Computed values

hexagonal Zr3Ti3Ge2As in P-62m / HISS / computed band gap 0.00 eV
orthorhombic AgSn2Te3 in Immm, uniaxial ε_[010] = +3%, ε⊥ = 0 / GGA-PBEsol / computed band gap 0.00 eV
hexagonal Li3AgTe in P6_3/m / r2SCAN meta-GGA / density 3.780 g/cm³ / mean distance to the nearest neighbour 2.626 Å / lattice constant a 7.263 Å / lattice constant c 4.929 Å / mean distance from the Li site to its 4 nearest neighbours 2.917 Å
NiAg2Si in I4/mmm / MACE-MPA-0 (machine-learned potential) (remark: without LO-TO splitting) / highest zone-center phonon frequency 206 cm-1
hexagonal V2ZnN in P6_3/mmc / HSE12s / computed band gap 0.00 eV
tetragonal VW7 in P4/mmm / DFT-LDA / computed band gap 0.00 eV
LiAlGe in F-43m / PET-OMAD-S (machine-learned potential) / shear modulus (Hill average) 43.73 GPa / Young's modulus (Hill average) 105.0 GPa / elastic constant C11 108.7 GPa / elastic constant C12 33.09 GPa / elastic constant C44 48.20 GPa / Poisson's ratio (Hill average) 0.200
monoclinic AlB3As4 in Cm / HSE06 hybrid DFT / computed band gap 1.17 eV
B8 barium monoxide / r2SCAN meta-GGA (remark: without LO-TO splitting) / highest zone-center phonon frequency 432 cm-1; vs measured: BaO (Fm-3m): highest zone-centre phonon = 146 cm⁻¹ (infrared TO mode)
rhombohedral Au2InPdSb2 in R3m / PET-OMat-S (machine-learned potential) / volume 23.8 Å³/atom
orthorhombic cadmium orthostannate in Pbam / HSE06 hybrid DFT (remark: doubtful: it includes the strain energy of another functional's geometry) / formation energy -1.38 eV/atom
SnGe4Pb in P3m1 / GGA-PBEsol (remark: without LO-TO splitting) / highest zone-center phonon frequency 246 cm-1
hexagonal niobium digermanide in P6_222 / SevenNet-l3i5 (machine-learned potential) / lowest optical phonon at the zone centre (negative if imaginary) 117.0 cm⁻¹
LaCo2Ga5 in Immm / r2SCAN meta-GGA / computed band gap 0.00 eV
tetragonal lanthanum nickel borocarbide in I4/mmm / MACE-MPA-0 (machine-learned potential) / volume 11.8 Å³/atom
RbBC in P63/mmc / LDA (VWN) / density of states within about 0.2 eV of the Fermi level 0.087 states/eV per atom